{"formula": "fluorite-type cobalt disilicide", "case": "-1% axial strain in the [001] direction", "xc": "GFN1-xTB (tight binding)", "volume [Å³/atom]": 13.7, "expt.": "unstrained CoSi2 (Fm-3m): volume = 12.87 Å³/atom (diffraction)"}
{"formula": "rhombohedral ScAlN2", "sg": "No. 160", "case": "uniaxial ε_[1-100] = +1.6%, ε⊥ = 0", "xc": "PBEsol", "remark": "doubtful", "hole mass (harmonic mean over directions) [m_e]": 2.130}
{"formula": "rhombohedral CaHg", "sg": "No. 166", "xc": "PBEsol", "lattice constant a [Å]": 5.267, "lattice constant c [Å]": 6.445, "density [g/cm³]": 7.742, "mean distance to the nearest neighbour [Å]": 3.223, "mean distance from Hg to its 8 nearest neighbours [Å]": 3.225}
{"formula": "InAlP2", "sg": "P-4m2", "case": "+2.4% biaxial strain in the (100) plane", "xc": "PBE+D3(BJ)", "computed band gap [eV]": 1.39, "expt.": "Al0.5In0.5P (alloy, F-43m): smallest direct gap = 2.61 eV (film, 6e+17 carriers per cm³, p-type cladding layer in laser structure, photoreflectance)"}